{"compound": "LaBr2", "space_group": "R3m", "system": "-1.2% biaxial strain in the (0001) plane", "method": "r2SCAN+D4", "volume [Å³/atom]": 34, "expt.": "unstrained LaBr2 (P63/mmc): volume 33.71 Å³/atom (diffraction)"}
{"compound": "SrSc₂Te₄", "space_group": "P2/m", "method": "GAM", "volume [Å³/atom]": 36}
{"compound": "Y2O2Se", "space_group": "P-3m1", "system": "-1% uniaxial strain along [11-20]", "method": "r2SCAN", "volume [Å³/atom]": 17}
{"compound": "Na₂LaBiTe₄", "space_group": "P2/m", "method": "MS2", "volume [Å³/atom]": 33}
{"compound": "YAu₂Al₂", "space_group": "I4/mmm", "method": "PET-MAD-S 1.6 (machine-learned potential)", "volume [Å³/atom]": 20}
{"compound": "YGe₂", "space_group": "I4/mmm", "method": "OFR2", "volume [Å³/atom]": 22}
{"compound": "CaCd2Zn2Te5", "space_group": "Imm2", "method": "LDA", "volume [Å³/atom]": 32}
{"compound": "ScIrGa₂", "space_group": "Cmcm", "system": "pressurized to 1.5 GPa", "method": "HISS", "volume [Å³/atom]": 16}
{"compound": "Cd₃Sn₂SeTe₄", "space_group": "I4mm", "method": "r2SCAN", "volume [Å³/atom]": 29}
{"compound": "magnesium tungstate", "space_group": "I4₁/a", "method": "PBEsol", "volume [Å³/atom]": 11, "expt.": "MgWO4 (P2/c): volume 11.00 Å³/atom (diffraction)"}
{"compound": "W5VN6", "space_group": "P-6m2", "method": "PBEsol", "volume [Å³/atom]": 10}
{"compound": "HfTiGe4", "space_group": "Amm2", "system": "-1.2% biaxial strain in the (001) plane", "method": "r2SCAN", "volume [Å³/atom]": 17}
{"compound": "Sr₄N₂HBr", "space_group": "R-3m", "method": "MS1", "volume [Å³/atom]": 23}
{"compound": "diamond-cubic Ge", "space_group": "Fd-3m", "system": "at 3 GPa", "method": "Tersoff (force field)", "volume [Å³/atom]": 22, "expt.": "Ge (Fd-3m) at ambient pressure: volume 22.64 Å³/atom (298 K, diffraction)"}
{"compound": "Cu2MgSnSSe3", "space_group": "Cm", "method": "r2SCAN", "volume [Å³/atom]": 23}
{"compound": "silver indium selenide", "space_group": "C2/m", "method": "r2SCAN", "volume [Å³/atom]": 28, "expt.": "AgInSe2 (I-42d): volume 27.27 Å³/atom (diffraction)"}
{"compound": "Ge13C", "space_group": "I-4m2", "system": "-2% biaxial strain in the (001) plane", "method": "GFN1-xTB (tight binding)", "volume [Å³/atom]": 22}
{"compound": "Sc₂OS", "space_group": "R-3m", "method": "LDA", "volume [Å³/atom]": 13}
{"compound": "BaLa₂Cd", "space_group": "P4mm", "method": "r2SCAN", "volume [Å³/atom]": 38}
{"compound": "La4Pd2Zn3Ag3", "space_group": "Fmm2", "method": "SCAN+rVV10", "volume [Å³/atom]": 23}
{"compound": "D019 Fe3Ga", "space_group": "P63/mmc", "method": "HISS", "remark": "doubtful", "volume [Å³/atom]": 13, "expt.": "Fe3Ga (Pm-3m): volume 12.67 Å³/atom (diffraction)"}
{"compound": "K₅AuO₂Se", "space_group": "P4/mmm", "method": "BLYP", "volume [Å³/atom]": 31}
{"compound": "ZrCo₂P₂", "space_group": "P-3m1", "system": "pressurized to 3 GPa", "method": "r2SCAN", "volume [Å³/atom]": 14}
{"compound": "CaScSeS", "space_group": "R3m", "method": "HSE12s", "volume [Å³/atom]": 21}